B3LYP+SOC predicts that chalcopyrite CdSiAs2 has a computed E_gap of 1.25 eV. Experimentally, it has a band gap of 1.55 eV.

HSE06 predicts that Au2AlBSe4 (space group I-4) has a computed E_gap of 1.30 eV.

LDA predicts that SnCdNa2Se2S2 (space group C2, no. 5) has a computed E_gap of 1.44 eV.

HISS gives Rb2TeS2 (space group Cmc21, no. 36) a computed E_gap of 2.42 eV.

MS2 predicts that NaLiZnO2 (space group P3m1) has a computed E_gap of 1.88 eV.

SOGGA predicts that Al2In2NP3 (space group Cm) has a computed E_gap of 0.00 eV.

DD-r2SCANH gives CrAgO2 (space group Cmcm, no. 63) a computed E_gap of 2.45 eV. Measurements on CrAgO2 (R-3m) find a band gap of 1.68 eV.

HSE06 gives InAgZr4 (space group P2/m, no. 10) a computed E_gap of 0.00 eV.